Computed values

compound & space group & system & method & remark & result & experimental value \\
\hline
Sr2Fe3O5 & Cmmm & spins alternating (001) planes & DFT-r2SCAN & - & density 5.083 g/cm³; mean NN distance 2.101 Å & - \\
Nb$_2$WMo$_4$ & Fmm2, No. 42 & +3.6% uniaxial strain along [010] & DFT-PBEsol & - & volume per atom 16.1 Å3/atom & - \\
ordered Si$_{0.5}$Ge$_{2.5}$N$_4$ & Pm, No. 6 & +5.4% shear strain between [001] and [010] & MACE-MPA-0 (machine-learned potential) & - & strain-induced change in total energy 7.513 meV/atom; shear stress 3.579 GPa & - \\
ErLi$_2$Au$_3$ & P4/mmm, No. 123 & on the lattice of LaLi2Au3 & MS-B86bl & doubtful: the cell isn't fully relaxed & calculated electronic band gap 0.00 eV & - \\
CrSi & P2$_1$3, No. 198 & +1.5% biaxial strain in the (111) plane & BEEF-vdW & - & strain-induced change in total energy 6.648 meV/atom; half-trace of the in-plane stress tensor (compression negative) 5.775 GPa & - \\
YAlO$_2$S & P4mm, No. 99 & -3.6% biaxial strain in the (001) plane & LAK & - & absorption edge at α = 10 μm⁻¹ 4.979 eV; reflectance at 589 nm 12.93 %; index of refraction n for 589 nm light 2.123; extinction coefficient at 589 nm 0.000; index of refraction n for 193 nm light 2.807; extinction coefficient at 193 nm 0.768 & - \\
GdPd$_2$Al$_3$ & P6/mmm, No. 191 & - & PBEsol+SOC & - & average DOS within approximately ±0.2 eV of the Fermi level 0.469 states/eV per atom; highest spin moment of any atom 6.774 Bohr magnetons; largest single-atom μ$_{orb}$ (magnitude) 0.041 Bohr magnetons & - \\
ordered Ca$_4$Mg$_{2.5}$Zn$_{0.5}$ & Cmmm, No. 65 & at 4 GPa & PET-OMAD-S (machine-learned potential) & - & volume per atom 27.2 Å3/atom & - \\
Heusler TiRu$_2$Al & - & - & HISS & - & average DOS within approximately ±0.2 eV of the Fermi level 0.623 states/eV per atom; mean magnitude of the group velocity on the Fermi surface 4.225 10⁵ m/s; shear modulus (VRH average) 108.0 GPa; Young's modulus E in the Hill approximation 282.8 GPa; elastic stiffness coefficient c$_{11}$ 415.3 GPa; elastic stiffness coefficient c$_{12}$ 162.4 GPa & - \\
Ti$_3$Ag$_3$Ir$_2$ & R$\bar{3}$m, No. 166 & - & BLYP & doubtful: it includes the strain energy of another functional's geometry & heat of formation -0.05 eV/atom & - \\
L10 CoPt & P4/mmm, No. 123 & -0.75% biaxial strain in the (001) plane & DFT-r2SCAN & - & volume per atom 13.2 Å3/atom & unstrained CoPt (P4/mmm): volume = 13.34 Å³/atom (diffraction) \\
ordered Sc$_{0.4}$In$_{0.4}$Al$_{0.2}$N & R3m, No. 160 & at 20 GPa & DFT-PBEsol & - & m$_e$* 0.60 m₀ & - \\
MoCrSb4 & Cm & +1.2% biaxial strain in the (001) plane & DFT-HSE06 & - & calculated electronic band gap 0.00 eV & - \\
Mn$_5$Rh & Cmmm, No. 65 & - & DFT-PBEsol & - & heat of formation -0.06 eV/atom & - \\
Sr2ZrPbO6 & Pmna & - & DFT-HSE06 & - & density 6.666 g/cm³; mean NN distance 2.187 Å; lattice constant a 5.858 Å; b-axis lattice constant 8.255 Å; c lattice constant 5.869 Å & - \\
Pd$_5$Au$_2$Cu & I4/mmm, No. 139 & +0.75% uniaxial strain along [100] & EAM (force field) & - & volume per atom 15.0 Å3/atom & - \\
C$_{12}$H$_4$I$_4$O$_2$S$_4$ & P$\bar{1}$, No. 2 & +1% biaxial strain in the (100) plane & r²SCAN+rVV10 & - & strain-induced change in total energy 0.278 meV/atom; half-trace of the in-plane stress tensor (compression negative) 0.238 GPa & - \\
Yb$_3$Ag$_2$HgGe$_3$ & Ima2, No. 46 & - & DFT-r2SCAN & - & density 10.08 g/cm³; mean NN distance 2.818 Å; lattice constant a 8.538 Å; b-axis lattice constant 12.46 Å; c lattice constant 7.148 Å & - \\
C$_{28}$H$_{26}$Pb$_2$ & P$\bar{1}$, No. 2 & - & rVV10 & - & volume per atom 10.4 Å3/atom & - \\
Y2Hg2In & P4/mbm & -4.5% biaxial strain in the (100) plane & PET-MAD-S 1.6 (machine-learned potential) & - & strain-induced change in total energy 23.51 meV/atom; half-trace of the in-plane stress tensor (compression negative) -3.212 GPa & - \\
PbGe$_3$S$_2$Te$_2$ & R$\bar{3}$m, No. 166 & - & DFT-r2SCAN & - & volume per atom 24.8 Å3/atom & - \\
Cu$_2$C$_3$S$_3$ & P$\bar{1}$, No. 2 & - & SOGGA & doubtful: it includes the strain energy of another functional's geometry & heat of formation 0.06 eV/atom & - \\
trigonal CuF₆InRb & P312 & - & HSEsol & - & total magnetic moment per atom 0.11 μB/atom & - \\
C54 TiGe$_2$ & Fddd, No. 70 & +1% biaxial strain in the (010) plane & PET-OMAD-S (machine-learned potential) & - & volume per atom 15.7 Å3/atom & unstrained TiGe2 (Fddd): volume = 15.97 Å³/atom (diffraction) \\
tetragonal CoCs₅O₂Se & P4/mmm & - & LDA+U & - & highest spin moment of any atom 1.842 Bohr magnetons & - \\
Au$_3$Ni$_4$In$_2$ & C2/m, No. 12 & - & DFT-r2SCAN & - & lowest optical phonon frequency at Γ (imaginary shown as negative) 52.72 cm^-1 & - \\
AlB$_4$N$_5$ & I$\bar{4}$m2, No. 119 & -0.5% biaxial strain in the (100) plane & TASK & - & directional harmonic mean hole mass ⟨1/m$_h$*⟩⁻¹ 0.963 m₀ & - \\
CrRuFe$_2$ & P4/mmm, No. 123 & +2.4% uniaxial strain along [110], other dimensions held & PBEsol+DMFT & - & largest paramagnetic-state d-shell local moment at long times 0.764 Bohr magnetons; instantaneous d-shell moment (maximum over sites) 2.097 Bohr magnetons; quasiparticle mass renormalisation 1.845 & - \\
NbAu & P4/mmm & -1% biaxial strain in the (001) plane & optB88-vdW & - & average DOS within approximately ±0.2 eV of the Fermi level 0.910 states/eV per atom; mean magnitude of the group velocity on the Fermi surface 5.259 10⁵ m/s; half-trace of the in-plane stress tensor (compression negative) -1.426 GPa & - \\
Ce$_2$FeNiN & P4/mmm, No. 123 & - & DFT-PBEsol & - & volume per atom 16.7 Å3/atom & - \\
PbMgAsO4F & C2/c & on the lattice of CaMgAsO4F & DFT-HSE06 & - & m$_e$* 0.94 m₀ & - \\
Hf2Ti2In & Pmmm & - & DFT-r2SCAN & - & average DOS within approximately ±0.2 eV of the Fermi level 0.995 states/eV per atom & - \\